Computed values

The (001) facet of Co3Al4 (space group C2/m) (4.5 Å slab) was studied in GGA-PBEsol, where its WF equals 4.27 eV. Within GGA-PBEsol, the (110) facet of iron monoboride (space group I4_1/amd) (5.1 Å slab) is found to have a WF of 5.31 eV. When FeB (Pnma) is measured, the work function is 3.6 eV. The (010) surface of NaLaAg2Zn2 (space group Cm) (4.7 Å film) was studied in GGA-PBEsol, where its WF equals 3.50 eV. A (110) film of tungsten disilicide (~11 Å thick, outermost W replaced by Nb) was studied in GGA-PBE, where its WF equals 3.49 eV. The (110) facet of L10 NiCu (space group P4/mmm) (3.5 Å slab) was studied in GGA-PBEsol, where its WF equals 5.04 eV. Within GGA-PBE, the (11-20) facet of platinum ditelluride (space group P-3m1) (10.1 Å slab) is found to have a WF of 4.87 eV. Measurements on PtTe2 (1T, P-3m1) find a work function of 4.65 eV (single crystal, (001) face, ultraviolet photoelectron spectroscopy). The (10-10) surface of HfCr2 (space group P63/mmc) (8.6 Å film) was studied in r²SCAN, where its WF equals 3.64 eV. The (11-20) surface of Al2NP (space group R-3m) (7.8 Å film) was studied in DFT-LDA, where its WF equals 4.84 eV. Within GGA-PBE, the (100) facet of NbCr3C4 (space group C2/m) (14.4 Å slab) is found to have a WF of 3.93 eV. The (001) facet of WGe (space group P2_13) (5.0 Å slab) was studied in GGA-PBE, where its WF equals 4.49 eV. Within GGA-PBE, the (10-10) facet of Ti3CN2 (space group P-3m1) (10.5 Å slab) is found to have a WF of 3.85 eV. Within SCAN, the (11-20) facet of BeGeAs2 (space group R3m) (5.7 Å slab) is found to have a WF of 5.49 eV. Within rev-vdW-DF2, the (100) facet of ordered PdGe0.5Si0.5 (space group Pmn2_1) (6.9 Å slab) is found to have a WF of 4.70 eV. The (010) facet of TaWMo (space group Fmm2) (11.5 Å slab) was studied in GGA-PBE, where its WF equals 4.66 eV. The (010) facet of WSiGe (space group Pmmn) (12.1 Å slab) was studied in r²SCAN, where its WF equals 4.56 eV. Within rev-vdW-DF2, the (001) facet of rock salt zirconium nitride (11.4 Å slab) is found to have a WF of 2.55 eV. As measured, ZrN (Fm-3m) has a work function of 3.9 eV. Within DFT-LDA, a sheet of ordered Zr0.5Ti0.5Se2 (space group P2/m) (2-layer slab) is found to have a WF of 5.63 eV. Within WC, the (10-11) facet of GST124 (space group R-3m) (11.0 Å slab) is found to have a WF of 4.40 eV. A sheet of HfSeTe (space group P3m1) (3-layer slab) was studied in DFT-LDA (remark: doubtful), where its WF equals 5.14 eV. Within GGA-PBE, the (101) surface of Zr2Fe (space group I4/mcm) (10.4 Å film) is found to have a WF of 3.73 eV. Within r2SCAN+D4, the (100) surface of MgZn4O5 (space group C2/m) (8.7 Å film) is found to have a WF of 4.90 eV. The (110) surface of NiCuAl2 (space group P4/mmm) (8.3 Å film) was studied in DFT-LDA, where its WF equals 4.86 eV. The (010) surface of TiNbO4 (space group Pnc2) (4.7 Å film) was studied in GGA-PBEsol, where its WF equals 4.40 eV. The (10-10) surface of SrAg4Sb2 (space group R-3m) (4.1 Å film) was studied in r²SCAN, where its WF equals 3.73 eV. Within GGA-PBE, the (110) facet of Na2CdPb (space group F-43m) (5.3 Å slab) is found to have a WF of 2.82 eV. Within DFT-LDA, the (100) surface of Sc3RuC4 (space group Immm) (6.6 Å film) is found to have a WF of 2.99 eV. A sheet of WSeTe (space group P6_3mc) (4-layer slab) was studied in vdW-DF-cx (remark: doubtful), where its WF equals 3.35 eV. A (001) film of nickel germanide (~9 Å thick, outermost Ge replaced by Al) was studied in optB86b-vdW, where its WF equals 4.20 eV. The neutral V_Mg defect in a sheet of magnesium iodide (simulation box of 36 atoms) was studied in GGA-PBEsol, where its WF equals 6.33 eV. Within GGA-PBE, the (110) facet of half-Heusler ZrCoSb (6.5 Å slab) is found to have a WF of 3.96 eV. A sheet of SnGeTe3Se was studied in GGA-PBEsol (remark: doubtful), where its WF equals 5.05 eV. Within PBEsol+D3, a (110) film of potassium (~11 Å thick) is found to have a WF of 2.46 eV.